DFT results

Crystal, Symmetry, Case, Functional, Volume per atom [Å^3/atom], lab value
CsCl-type RhMg, No. 221, -, r2SCAN, 14.7, volume = 14.88 Å³/atom (diffraction)
NiCu₂Al₅, No. 25, -, PET-OMat-S (machine-learned potential), 14.0, -
Mg₃CdO₄, No. 221, -, PET-OMAD-S (machine-learned potential), 10.6, -
Co₅Pd₂, No. 12, -, MACE-MPA-0 (machine-learned potential), 12.4, -
Ba₇CaZr₈O₂₄, No. 221, -, SevenNet-l3i5+D3(BJ) (machine-learned potential), 15.0, -
rutile-type IrO₂, -, -1% uniaxial strain along [001], LDA, 10.2, unstrained IrO2 (P42/mnm): volume = 10.68 Å³/atom (diffraction)
GeSi3O8, P3, -, rigid-ion Morse (force field), 17.6, -
hexagonal close-packed Na, -, -, EAM (force field), 43.2, "volume = 37.81 Å³/atom (5 K, diffraction)"
W₃Mo₂N₅, No. 38, -0.8% biaxial strain in the (100) plane, PBEsol, 9.9, -
ScTaN₂, No. 194, -, PBEsol, 10.6, -
Pb₆SeS₂Te₃, No. 157, -, PBE, 39.8, -
SrO₂, No. 139, -, PET-MAD-S 1.6 (machine-learned potential), 14.0, volume = 13.76 Å³/atom (diffraction)
Ru₂NiSi₆, No. 71, -, PBE, 14.4, -
AlB₂P₂Sb, No. 156, -, PET-OMat-S+D3(BJ) (machine-learned potential), 16.5, -
ZrI₄, No. 13, at 6 GPa, PBE+D3(BJ), 31.6, -
δ-MoN, P63mc, +2% biaxial strain in the (0001) plane, PET-OMAD-S (machine-learned potential), 10.1, unstrained MoN (P63mc): volume = 10.01 Å³/atom (diffraction)